We ran N12 on Al4PtRu3 in Pmmm and found that its atomic volume is 13.3 Å3/atom.
We ran DFT (r2SCAN) on PbZr2Ca2GeO10 in P1 and found that its atomic volume is 13.7 Å3/atom.
When BaAg2SiS4 in I222 is calculated with optB88-vdW, the atomic volume is 23.6 Å3/atom.
When CuZnBi in Cmcm is calculated with r2SCAN+rVV10, the atomic volume is 20.0 Å3/atom.
We ran optB86b-vdW on Al3PdZr3Si2 in P-62m and found that its atomic volume is 16.9 Å3/atom.
We ran DFT-PBEsol on GaAgPd2 in P4/mmm and found that its atomic volume is 14.8 Å3/atom.
We ran DFT (LDA) on VWSiGe3 in Cm and found that its atomic volume is 14.0 Å3/atom.
When ordered Cd0.5Hg0.5S in I-42d is calculated with DFT-PBEsol, the atomic volume is 25.0 Å3/atom.
When AlGaPbSe4 in P4/nbm is calculated with hybrid DFT (HSE06), the atomic volume is 26.6 Å3/atom.
We ran r2SCAN+D3(BJ) on ordered ZnYCuAs1.5P0.5 in Cm and found that its atomic volume is 18.7 Å3/atom.
When TaCo2Al in P4/mmm is calculated with DFT (LDA), the atomic volume is 12.2 Å3/atom.
We ran DFT-PBEsol on InAlPSb in R3m and found that its atomic volume is 27.1 Å3/atom.
We ran SevenNet-l3i5 (machine-learned potential) on InCd2N in R-3m and found that its atomic volume is 19.7 Å3/atom.
When half-Heusler TiIrSb in F-43m is calculated with DFT (LDA), the atomic volume is 18.5 Å3/atom.
When La2NSeF in C2/m is calculated with AM05, the atomic volume is 21.9 Å3/atom.
When K4SiCN4 in C2/m is calculated with PET-OMat-S (machine-learned potential), the atomic volume is 21.0 Å3/atom.
Experimentally, Bi2S3 (Pnma) has a volume of 25.11 Å³/atom (diffraction). We ran PET-OMat-S+D3(BJ) (machine-learned potential) on bismuthinite (bismuth sulfide) and found that its atomic volume is 24.2 Å3/atom.
When LaO2 in C2/m is calculated with DFT-PBEsol, the atomic volume is 15.1 Å3/atom.
We ran DFT (r2SCAN) on ZnGa2In in P4/mmm and found that its atomic volume is 19.7 Å3/atom.
When InGa3As3N in Pm (+2.4% uniaxial strain along [001]) is calculated with hybrid DFT (HSE06), the atomic volume is 21.0 Å3/atom.
We ran DFT (LDA) on SnCuGe2O6 in R3 and found that its atomic volume is 11.2 Å3/atom.
We ran PET-OMat-S (machine-learned potential) on Cu3Rh2 in I4/mmm (pressure: 16 GPa) and found that its atomic volume is 11.9 Å3/atom.
When Ge3Pb3C2 in Pmm2 is calculated with HISS, the atomic volume is 21.1 Å3/atom.
When Pt2Se3S in P2/m is calculated with BEEF-vdW (remark: doubtful: it relaxed to a cell whose proportions differ from the given one's by over 8%), the atomic volume is 24.0 Å3/atom.